When Pu₂O₂S in P3̄m1 (uniaxially strained by +2.4% along [0001]) is calculated with optB88-vdW+U, the highest spin magnetic moment among all atomic sites is 5.096 Bohr magnetons.
We ran mTASK on C₁₄H₂₄Si₂ in C2/m (remark: doubtful) and found that its electron effective mass m* is 3.71 m_e.
When rhombohedral CoLa₂MnO₆ is calculated with r2SCAN, the mean atomic volume is 11.6 Å³/atom.
When Ba₃Cu₂P₄ in C2/m is calculated with PET-OMat-S (machine-learned potential), the mean atomic volume is 23.7 Å³/atom.
We ran PBEsol on Rh2CoPtAl4 in R-3m and found that its formation enthalpy is -0.91 eV per atom.
When Hf₃RuRh₂ in P4/mmm (at a pressure of 12 GPa) is calculated with r2SCAN, the lattice parameter a is 3.212 Å, the lattice constant c is 9.370 Å, the theoretical density is 14.47 g cm⁻³, the mean nearest-neighbor separation is 2.753 Å, the min. Ru–1NN distance is 2.757 Å and the longest Ru bond length in the first coordination shell is 2.757 Å.
When C16H4F6P2O2 in P-1 is calculated with HSE06+D3, the electron effective mass m* is 3.36 m_e.
When MnFePd₂Ni₄ in P4/mmm (under biaxial strain of +1% in the (001) plane, other dimensions fixed) is calculated with optB88-vdW, the mean density of states in a window of roughly ±0.2 eV centred on EF is 0.740 states/eV per atom, the spin polarisation of the electronic states near the Fermi level is -41.33 % and the highest spin magnetic moment among all atomic sites is 3.494 Bohr magnetons.
When C12H4I4O2S4 in P-1 (-1% biaxial strain in the (100) plane) is calculated with rVV10, the E_strained − E_unstrained is 0.405 meV per atom and the mean in-plane stress σ∥ (positive = tensile) is -0.347 GPa.
We ran PET-OMAD-S (machine-learned potential) on AgCu2Al in Pm (+2.4% uniaxial strain along [010]) and found that its mean atomic volume is 13.7 Å³/atom.
As measured, HgS (F-43m) has a volume of 25.05 Å³/atom (diffraction). When wurtzite HgS is calculated with vdW-DF3-opt1, the mean atomic volume is 25.9 Å³/atom.
When LaLuCu₂O₅ in Cm (uniaxially strained by +3.6% along [010]) is calculated with HSE06, the computed band gap Eg is 0.00 eV.
When Fe₃PtNi₁₂ in P4/mmm is calculated with EAM (force field) (remark: without LO-TO splitting), the ω_max(Γ) is 310 cm-1.
We ran SCAN+rVV10 on Ba₃MoO₆ in C2/m (sheared by +2.25% between the [100] and [010] axes) and found that its computed minimum direct band gap is 2.777 eV.
When Al₇As₃P₄ in R3m is calculated with r2SCAN, the mean atomic volume is 21.5 Å³/atom.
When CrFe₃Te₄ in P4̄3m is calculated with PBEsol, the magnetic moment is 0.95 Bohr magnetons per atom.
We ran r2SCAN+rVV10 on Mo2TiS6 in P-31m and found that its formation enthalpy is -1.02 eV per atom.
When Pd₆AgAl₂ in Fmmm is calculated with HSE12s, the mean density of states in a window of roughly ±0.2 eV centred on EF is 0.250 states/eV per atom.
We ran PBEsol+DMFT on CaRuC in P4/nmm and found that its largest lasting magnetic moment of any d shell in the paramagnetic regime is 0.036 Bohr magnetons, its largest instantaneous d-shell moment m_inst is 1.485 Bohr magnetons and its effective mass enhancement is 1.048.
We ran HSE06 on Mg2Ru3O8 in C2/m (remark: doubtful) and found that its mean atomic volume is 10.8 Å³/atom.
We ran HSEsol on a 2D slab of Sn₂HfS₆ (in the Sn₂PtS₆ lattice) and found that its ionization potential (IP) is 7.24 eV.
We ran SevenNet-0 (machine-learned potential) on Au₂CoSn in F4̄3m and found that its mean atomic volume is 17.6 Å³/atom.
We ran HSE06 on CsLiTeBr₄Cl₂ in C2 (at a pressure of 4 GPa) and found that its mean atomic volume is 30.1 Å³/atom.
When CuV₂O₆ in P1̄ (uniaxially strained by -1% along [001]) is calculated with HISS, the magnetic moment is 0.11 Bohr magnetons per atom.
We ran PBEsol on LaSiTe₃ in P3̄1m (remark: doubtful: it includes the strain energy of another functional's geometry) and found that its formation enthalpy is -0.71 eV per atom.
We ran HSEsol on AuCuZn₂ in Pmmn (under biaxial strain of -2.4% in the (001) plane, other dimensions fixed) and found that its computed band gap Eg is 0.00 eV.
When PbRuO₃ in Pnma (at a pressure of 8 GPa) is calculated with HSE06, the highest spin magnetic moment among all atomic sites is 1.380 Bohr magnetons.
When SnGe12Pb3 in Pm is calculated with LDA, the computed band gap Eg is 0.00 eV.
When H4FeO2Br2 in C2/m (spins parallel) is calculated with HSE06, the highest spin magnetic moment among all atomic sites is 3.654 Bohr magnetons.
When CrCu2 in I4/mmm is calculated with MACE-MPA-0 (machine-learned potential) (remark: not the ground state), the formation enthalpy is 0.24 eV per atom.
When C8H10N14O4 in P-1 (+2% biaxial strain in the (001) plane) is calculated with rVV10, the hole conductivity effective mass (directional harmonic mean) is 2.414 m_e, the E_strained − E_unstrained is 0.721 meV per atom and the mean in-plane stress σ∥ (positive = tensile) is 0.524 GPa.
We ran r2SCAN on BaZrPbO₅ in C2/c and found that its mean atomic volume is 16.7 Å³/atom.